compound; space group; system; functional; remark; formation energy [eV per atom]; experimental value
ordered Hf0.5Ti0.5O2; #13; -; DFT (r2SCAN); -; -3.5; HfTiO4 (orthorhombic alpha-PbO2 type, disordered, Pbcn): formation enthalpy -2034 kJ/mol (powder, 298 K, oxide-melt solution calorimetry with tabulated oxide enthalpies)
Zr2HfLa4O12; #148; -; DFT (PBE); doubtful: it includes the strain energy of another functional's geometry; -3.5; -
AlSc3ZnMgO8; #160; -; DFT (PBEsol); -; -3.1; -
Y4AsO4Cl; #10; -; DFT (r2SCAN); -; -3.3; -
MgCdSeS; Cm; -; PBE+D3(BJ); doubtful: it includes the strain energy of another functional's geometry; -1.0; -
BiSbSe3; #160; -; r²SCAN+rVV10; doubtful: it includes the strain energy of another functional's geometry; -0.3; -
HfZrSeS3; -; sheet; PET-OMAD-S (machine-learned potential); -; -1.5; -
Sr2ZrSnO6; C2/m; -; optB86b-vdW; doubtful: it includes the strain energy of another functional's geometry; -3.0; -
3R-indium(II) selenide; -; two-dimensional crystal, 1L; PBE+D3; doubtful: it includes the strain energy of another functional's geometry; -0.5; -
MoReCr2O12; #6; -; rev-vdW-DF2; -; -1.7; -
ordered Mg0.5Zn0.5Se; #160; -; PET-OMAD-S (machine-learned potential); -; -0.9; -
ZnAlInSe4; I-4; -; DFT-LDA; -; -0.7; -
Co4Cu3; P3m1; -; DFT (r2SCAN); doubtful: it includes the strain energy of another functional's geometry; 0.1; -
Pb2SnCs3I9; #164; -; DFT (r2SCAN); -; -1.3; -
ordered Bi2Te1.5S0.5Se; #6; -; optB88-vdW; -; -0.3; -
ordered PbSn0.5Si0.5Cl6; #5; -; optB86b-vdW; doubtful: it includes the strain energy of another functional's geometry; -1.2; -
ordered Zn0.1Cd0.1Hg0.8S; #21; -; PET-MAD-S 1.6+D3(BJ) (machine-learned potential); -; -0.4; -
ordered In0.5Ga0.5Te; #140; -; DFT (r2SCAN); -; -0.4; -
Cs6OBr3Cl; #167; -; DFT (r2SCAN); -; -1.9; -
TiSSe; #156; two-dimensional crystal, 1L; PBE+D3(BJ); -; -1.2; -
InSbTe3; #160; -; optB88-vdW; -; -0.2; -
ordered GaAl0.5In0.5O3; #146; -; DFT-LDA; doubtful: it includes the strain energy of another functional's geometry; -2.4; -
In2Sc3YN6; #12; -; DFT (PBEsol); -; -1.2; -
ordered In0.5Ga0.5Se0.5Te0.5; #160; two-dimensional crystal, 1L; revPBE+D3(BJ); doubtful: it includes the strain energy of another functional's geometry; -0.2; -